Calculated properties

yttrium tantalate (YTaO4) [P21, No. 4], (010) in-plane biaxial strain of -0.5%; GGA-PBE; lattice parameter a: 5.174 angstrom; b: 5.240 angstrom; c: 5.400 angstrom; mass density: 7.645 g/cm3; average nearest-neighbour interatomic distance: 2.046 angstrom; d_min(Ta–first shell): 1.969 angstrom [lab value: unstrained YTaO4 (phase not stated): density 7.5 g/cm³ (Nb-activated phosphor)]
Zn2SiO4 [I-42d], +0.75% biaxial strain in the (001) plane; mBJ; electron effective mass: 0.43 m₀
CoCu [Pmm2, No. 25], (001) in-plane biaxial strain of -1.5%; GGA-PBEsol; computed E_gap: 0.0 eV
Nb2AlN3 [P-6m2, No. 187]; SevenNet-l3i5 (machine-learned potential) (remark: without LO-TO splitting); highest-frequency Γ mode without LO–TO splitting: 763 cm-1
MgCd3Zn4O8 [Pm, No. 6], uniaxial [001] strain of +1.5%; GGA-PBEsol; cell volume per atom: 13 Å³ per atom
NbP [P63/mmc], started as NiAs type; PET-OMat-S (machine-learned potential); Debye temperature (elastic): 526.6 K
rock-salt cadmium telluride [Fm-3m, No. 225]; GGA-PBE; lattice parameter a: 6.126 angstrom; mass density: 6.935 g/cm3; average nearest-neighbour interatomic distance: 3.063 angstrom; smallest separation between any cadmium atom and another atom: 3.063 angstrom [lab value: CdTe (F-43m): density 5.854 g/cm³ (given as specific gravity)]
NaCl-type lanthanum phosphide, (001) in-plane biaxial strain of -1.2%; PET-OMat-S (machine-learned potential); lowest zone-center optical phonon frequency (negative if imaginary): 122.9 cm-1
sodium hydride (NaH) [Fm-3m, No. 225]; AM05; computed E_gap: 3.7 eV
Sr2SeSO2 [Cc, No. 9], (001) in-plane biaxial strain of +3%, no out-of-plane cell relaxation; PBE+D4; strain energy E_s: 14.81 meV atom⁻¹; mean biaxial stress (tension positive): 3.368 GPa
Mg2Cd2P2BrCl [C2], +0.5% uniaxial strain along [010]; HSE06@PBE; computed E_gap: 2.4 eV
alpha-CdSO4 [Pmn21], +2% biaxial strain in the (100) plane; GGA-PBE; cell volume per atom: 13 Å³ per atom [lab value: unstrained CdSO4 (Pmn21): volume 12.12 Å³/atom (diffraction)]
ordered Ga0.75Al0.25As [P3m1, No. 156], uniaxial [0001] strain of +1.5%; GGA-PBEsol (remark: without LO-TO splitting); highest-frequency Γ mode without LO–TO splitting: 357 cm-1
tantalum nitride (TaN) [P63/mmc, No. 194]; RPBE; density of electronic states g(E) within roughly 0.2 eV on either side of the Fermi level: 0.166 states/eV per atom; ⟨v_F⟩: 3.976 10⁵ m/s
SrPbZr2O6 [I-42m, No. 121], (001) in-plane biaxial strain of +1.5%; HSE03; computed smallest direct gap: 4.341 eV
YGaN2 [I41/amd, No. 141]; LDA; computed smallest direct gap: 1.552 eV